Calculated properties

Sn₂BiTaO₆ [I4/m, #87] by DFT (LDA) (remark: without LO-TO splitting) -> highest optical phonon frequency at Γ 788 1/cm
Na₄LiF₅ [R3̄m, #166] by SevenNet-l3i5 (machine-learned potential) (remark: without LO-TO splitting) -> highest optical phonon frequency at Γ 481 1/cm
SrAl2Si2 [P-3m1], +2% uniaxial strain along [0001], other dimensions held by DFT-PBEsol (remark: without LO-TO splitting) -> highest optical phonon frequency at Γ 365 1/cm
cubic potassium antimonide by optB88-vdW (remark: without LO-TO splitting) -> highest optical phonon frequency at Γ 119 1/cm
α-magnesium bismuthide [P3̄m1, #164] by optB86b-vdW (remark: without LO-TO splitting) -> highest optical phonon frequency at Γ 230 1/cm
SiSSe [P3m1, #156] by PBE+D3(BJ) (remark: without LO-TO splitting) -> highest optical phonon frequency at Γ 516 1/cm
LaAgOSe [P3m1, #156], using the LaAgOTe cell parameters by DFT-PBE (remark: without LO-TO splitting) -> highest optical phonon frequency at Γ 268 1/cm
CaMgCl₄ [C2/m, #12] by PBE+D3(BJ) (remark: without LO-TO splitting) -> highest optical phonon frequency at Γ 314 1/cm
rock-salt ZrN [Fm-3m], +4.5% biaxial strain in the (110) plane by vdW-DF (remark: without LO-TO splitting) -> highest optical phonon frequency at Γ 428 1/cm
W₂GeSi₃ [I4₁md, #109] by MACE-MPA-0 (machine-learned potential) (remark: without LO-TO splitting) -> highest optical phonon frequency at Γ 385 1/cm
antiperovskite Sc₃InN [Pm3̄m, #221], ε_biax = -3% in the (001) plane by PET-MAD-S 1.6 (machine-learned potential) (remark: without LO-TO splitting) -> highest optical phonon frequency at Γ 528 1/cm
Pb8Sb4OH2 [I4/mmm] by MACE-MPA-0 (machine-learned potential) (remark: without LO-TO splitting) -> highest optical phonon frequency at Γ 817 1/cm
FeCo₃B₄ [Pm, #6] by PET-OMat-S (machine-learned potential) (remark: without LO-TO splitting) -> highest optical phonon frequency at Γ 686 1/cm
TaZrCN [P4/mmm] by PET-OMat-S (machine-learned potential) (remark: without LO-TO splitting) -> highest optical phonon frequency at Γ 580 1/cm
TaNbP₂ [Imm2, #44], uniaxial [010] strain of +1% by DFT-PBEsol (remark: without LO-TO splitting) -> highest optical phonon frequency at Γ 399 1/cm
AuAg₉InSb [Pm, #6] by MACE-MPA-0 (machine-learned potential) (remark: without LO-TO splitting) -> highest optical phonon frequency at Γ 132 1/cm
In₂GaAlO₆ [P6̄m2, #187], ε_biax = +1% in the (112̄0) plane by DFT-PBEsol (remark: without LO-TO splitting) -> highest optical phonon frequency at Γ 696 1/cm
matlockite-type BaFI [P4/nmm], -0.75% uniaxial strain along [110] by DFT-r2SCAN (remark: without LO-TO splitting) -> highest optical phonon frequency at Γ 249 1/cm
RbCl (rubidium chloride) [Fm3̄m, #225], using the CsCl cell parameters by DFT-PBE (remark: without LO-TO splitting) -> highest optical phonon frequency at Γ 58 1/cm [expt.: unstrained RbCl (NaCl type, Fm-3m): zone-centre TO phonon 120.5 cm⁻¹ (infrared absorption)]
AlB2-type MgB2 [P6/mmm] by DFT-PBEsol (remark: without LO-TO splitting) -> highest optical phonon frequency at Γ 694 1/cm
SbGa₂As₃ [P3m1, #156] by PET-OMAD-S (machine-learned potential) (remark: without LO-TO splitting) -> highest optical phonon frequency at Γ 264 1/cm
MgCdZnO₃ [P3m1, #156] by PBE+D3 (remark: without LO-TO splitting) -> highest optical phonon frequency at Γ 588 1/cm
Sc₃Ga₂AlN₆ [Cm, #8] by DFT-PBE (remark: without LO-TO splitting) -> highest optical phonon frequency at Γ 723 1/cm
MgSiN₂ (magnesium silicon nitride) [P3m1, #156] by PBE+D3(BJ) (remark: without LO-TO splitting) -> highest optical phonon frequency at Γ 1043 1/cm [expt.: MgSiN2 (wurtzite-derived orthorhombic, Pna21): highest zone-centre phonon 1026 cm⁻¹ (powder, Raman)]